Simulation summary

When ordered Ga0.5Al0.5As in No. 156 is calculated with PBEsol, the unit-cell edge length a is 4.011 Å, the c is 13.20 Å, the volumetric mass density is 4.453 g/cm3, the average nearest-neighbor distance ⟨d_NN⟩ is 2.460 Å and the shortest interatomic distance is 2.456 Å. We ran revPBE on a rocksalt ScN(110) slab in No. 225 (9.5 Å thick film) (remark: doubtful: it includes the strain energy of another functional's geometry) and found that its surface energy σ is 2.60 J/m². We ran LDA on the (11-20) surface of Al2GaP2As in P3m1 (5.9 Å film) (remark: doubtful: it includes the strain energy of another functional's geometry) and found that its surface energy σ is 1.05 J/m². When neutral W on the Mo site (site 2 of 2) in ReMo2WS8 in No. 25 (24-atom supercell, referenced to the pure elements) is calculated with PBE+D3(BJ) (remark: doubtful: the cells may differ in a second way, such as a distortion that only some of them made, so their differences needn't come from the stated change), the defect formation energy is 0.03 eV. We ran rev-vdW-DF2 on the neutral In self-interstitial in LiInO in No. 123 (24-atom supercell, referenced to the pure elements) (remark: doubtful: it includes the strain energy of another functional's geometry) and found that its defect formation energy is 0.95 eV. When an ordered Ga0.5Al0.5Sb(100) slab in No. 115 (15.2 Å thick film) is calculated with PBEsol, the average nearest-neighbor distance ⟨d_NN⟩ is 2.648 Å, the film thickness (nucleus to nucleus) is 13.59 Å and the shortest interatomic distance is 2.619 Å. We ran HSE06@PBE on an atomically thin sheet of Pt3S3Te2Se and found that its calculated energy gap is 1.67 eV. We ran PW91 on a wurtzite MgTe(10-10) slab in No. 186 (8.0 Å thick film) (remark: doubtful: it includes the strain energy of another functional's geometry) and found that its surface energy σ is 0.28 J/m². When Pd6Te5Se in No. 155 is calculated with PET-OMat-S (machine-learned potential), the G_VRH is 16.81 GPa, the polycrystalline Young's modulus (Hill) is 47.56 GPa, the Γ-point frequency of the computational cell's topmost phonon branch is 168.3 cm^-1 and the formation energy referenced to the P63/mmc phases of PdSe and PdTe is 3.744 meV atom⁻¹. When Ga4Al2Se3S3 in No. 8 is calculated with HSE06@PBE, the calculated energy gap is 2.11 eV. We ran PBE on a PtPdS2(100) slab in No. 10 (9.2 Å thick film) and found that its calculated minimum vertical band gap is 0.416 eV. We ran PBEsol on a Si substitutional on As (8-fold site) in CuYAs2 in No. 129 (site fraction 1/16) and found that its unit-cell edge length a is 3.851 Å, its c is 9.753 Å, its average nearest-neighbor distance at the 8-coordinate dopant site is 2.841 Å and its lattice volume change on a per-atom basis is -0.175 %. We ran PBE0@PBE on an atomically thin sheet of SiC in No. 187 (layer number N = 1) and found that its E_vac − E_CBM is 1.83 eV. When SiC (4H, P63mc) is measured, the electron affinity is 3.6 eV (300 K). When a ZnTe(110) slab (6.6 Å thick film) is calculated with RPBE+D3(BJ), the valence band maximum below the vacuum level is 5.19 eV. When it is measured, the ionisation energy is 5.76 eV ((110) face). When a neutral vacancy on the Se sublattice in PdSe2 in No. 205 (24 atoms per supercell) is calculated with PBEsol, the mean radial displacement of the defect's first coordination shell (positive outward) is -0.006 Å and the largest atomic shift in the host crystal is 0.213 Å. We ran PET-OMat-S (machine-learned potential) on AlAuS3 in No. 9 and found that its volume is 20.7 Å³/atom. We ran r2SCAN on a Fe2MoB4(001) slab in No. 71 (18.8 Å thick film) and found that its DOS near E_F (about ±0.2 eV) is 0.376 states/eV per atom, its spin polarisation near the Fermi level is -42.24 % and its largest local magnetic moment (spin contribution) is 2.110 μ_B. When a (001)-oriented film of ZnMg2O3 (slab thickness ca. 9 Å, Miller indices {110} in the underlying cubic lattice, Cd substitution at the outermost Mg positions) is calculated with PBE, the valence band maximum below the vacuum level is 4.48 eV. When an ordered Cd0.5Mg0.5Te(11-20) slab in No. 156 (9.3 Å thick film) is calculated with PBEsol (remark: doubtful: it includes the strain energy of another functional's geometry), the surface energy σ is 0.28 J/m². We ran PBE on an AlCo(10-11) slab in No. 166 (9.3 Å thick film) and found that its surface energy σ is 1.15 J/m². We ran MACE-MPA-0 (machine-learned potential) on ordered In0.5GaAl0.5O3 in No. 8 and found that its volume is 11.6 Å³/atom. When the (001) surface of delta′-Ti2N in I41/amd (11.0 Å film) is calculated with PBEsol, the surface energy σ is 2.15 J/m². When a neutral vacancy on the Mo sublattice (site 1 of 2) in δ-MoN in No. 186 (in the nitrogen-rich limit, using a cell of 32 atoms) is calculated with PBE, the defect formation energy is 0.17 eV. When Cu2Co3 in No. 12 is calculated with MEAM (force field), the volume is 11.6 Å³/atom. We ran PBEsol on a neutral vacancy on the Ge sublattice (site 4 of 5) in ordered Sn0.5Ge2.5N4 in No. 6 (28-atom supercell, referenced to the pure elements) and found that its defect formation energy is 9.26 eV. We ran PBE on M'-type TaYO4 (remark: doubtful: it includes the strain energy of another functional's geometry) and found that its E_f is -3.34 eV per atom. When it is measured, the formation enthalpy is -2067 kJ/mol (M' monoclinic, powder, 298 K, oxide melt solution calorimetry with literature oxide enthalpies). When ordered In0.25Al0.75N in No. 156 is calculated with HSE06@PBE, the calculated minimum vertical band gap is 2.582 eV. When a Ti2FeS4(001) slab in No. 12 (5.1 Å thick film) is calculated with r2SCAN, the work function φ is 5.24 eV. We ran PBE on a Pb substitutional on Ga in GaInPt in No. 216 (site fraction 1/8) and found that its substitution energy is 0.74 eV. We ran PBEsol on a neutral vacancy on the Sc sublattice in AlSc2Y2N5 in No. 166 (30-atom supercell, referenced to the pure elements) and found that its defect formation energy is 9.90 eV. We ran MACE-MPA-0 (machine-learned potential) on ordered Si0.5Ge0.5O2 in No. 20 and found that its volume is 15.7 Å³/atom. When a L12 Pt3Mn(111) slab (6.7 Å thick film) is calculated with revPBE (remark: doubtful: it includes the strain energy of another functional's geometry), the surface energy σ is 1.42 J/m².